Calculated properties

L12 Cu3Ag (Pm-3m) | GGA-PBEsol | directionally averaged bare plasma frequency 8.234 eV | directionally averaged resistivity–mean free path product 7.845 10⁻¹⁶ Ω m² | ν$_{H}$ 0.348 | v$_{L}$ (polycrystal) 4.752 km/s | v$_{t}$ (polycrystal) 2.292 km/s | elastic Debye temperature θ$_{D}$ 328.7 K
ordered HgS$_{0.75}$Te$_{0.25}$ (R3m) | r²SCAN | volume per atom 28.3 Å³/atom
MgScRh$_{4}$ (F-43m), lattice fixed to that of MgLaRh$_{4}$ | HSE12+SOC | computed E$_{gap}$ 0.00 eV
Nb$_{2}$WO$_{8}$ (Cm) | r²SCAN | density ρ 5.371 g cm⁻³ | average nearest-neighbour interatomic distance 1.843 Å | unit-cell edge length a 20.51 Å | lattice constant b 3.785 Å | β (conventional cell) 90.43 deg | average of the 5 shortest interatomic distances from the Nb site 1.966 Å
Ba$_{2}$CdCu (R3m) | MACE-MPA-0 (machine-learned potential) | E$_{form}$ -0.13 eV atom⁻¹
PdPt$_{3}$Al$_{8}$ (Pm-3m) | r²SCAN (remark: doubtful) | mean density of states in a window of roughly ±0.4 eV centred on E$_{F}$ 0.323 states/eV per atom
Rb2NaTcO4 (I-4) | HSE | average electron effective mass 1.52 m₀
CdAlInSeTe$_{3}$ (P1) | DFT-LDA | average electron effective mass 0.12 m₀
Mn$_{2}$Fe$_{2}$PdPt (P2/m) | r²SCAN (remark: not the ground state) | unit-cell edge length a 4.815 Å | lattice constant b 2.751 Å | lattice parameter c 6.404 Å | average of the 12 shortest interatomic distances from the Pt site 2.724 Å
Ba$_{2}$Sr$_{2}$AsSe$_{2}$I (P2/m) | WC (remark: doubtful: it includes the strain energy of another functional's geometry) | ΔE$_{mix}$ vs. P2/m Ba$_{4}$AsSe$_{2}$I and P2/m Sr$_{4}$AsSe$_{2}$I 23.63 meV atom⁻¹
AlPSiS (P3m1) | rVV10 | average electron effective mass 0.50 m₀
Sc4AlIn3O12 (P-1) | r²SCAN | E$_{form}$ -2.92 eV atom⁻¹
Mg$_{2}$PbSiAs$_{4}$ (I-4) | BEEF-vdW (remark: without LO-TO splitting) | top zone-centre optical mode 355 cm^-1
Mg$_{2}$Cd$_{2}$Zn$_{2}$Se$_{3}$S$_{3}$ (P1) | r²SCAN+D3(BJ) | ε$_{∞}$ (isotropic average) 5.187 | long-wavelength index of refraction (isotropic average) 2.277
Zn2AsBr (I-42d, #122) | r²SCAN | E$_{form}$ -0.57 eV atom⁻¹
SbTlF$_{6}$ (R-3) | GGA-PBEsol | density ρ 3.857 g cm⁻³ | average nearest-neighbour interatomic distance 2.016 Å | lattice parameter c 16.24 Å | average of the 6 shortest interatomic distances from the Sb site 1.909 Å
Bi2OTe2 (C2/m) | DFT-LDA (remark: doubtful: it includes the strain energy of another functional's geometry) | E$_{form}$ -0.55 eV atom⁻¹
ordered Ga$_{0.5}$Al$_{0.5}$P$_{0.75}$As$_{0.25}$ (P3m1) | GFN1-xTB (tight binding) | volume per atom 22.1 Å³/atom
LiNbO2 (P63/mmc) | optPBE-vdW | computed E$_{gap}$ 1.63 eV
GaAl$_{2}$PAs$_{2}$ (I-4m2), uniaxial strain ε = +1% along [001] | GGA-PBEsol | computed smallest valence-to-conduction band gap at the same k-point 1.333 eV
hcp Cd, P = 6 GPa | HSE | computed E$_{gap}$ 0.00 eV; vs lab value: Cd (P63/mmc) at ambient pressure: band gap = 0 eV (a metal, no gap)
RhIr2Mg3 (P4/mmm) | r²SCAN | density ρ 10.51 g cm⁻³ | average nearest-neighbour interatomic distance 2.675 Å | unit-cell edge length a 3.086 Å | lattice parameter c 9.301 Å | average of the 14 shortest interatomic distances from the Ir site 2.855 Å
SnSi2Ge (Cm) | GGA-PBEsol | E$_{form}$ 0.09 eV atom⁻¹
TiIn (P4/mmm), lattice fixed to that of TiAl | r²SCAN | ρ$_{ph}$(300 K) in the ab plane 7.471 μΩ cm | phonon-limited resistivity along the c axis at 300 K 19.99 μΩ cm | EPC constant λ 0.198 | electron MFP at 300 K 12.63 nm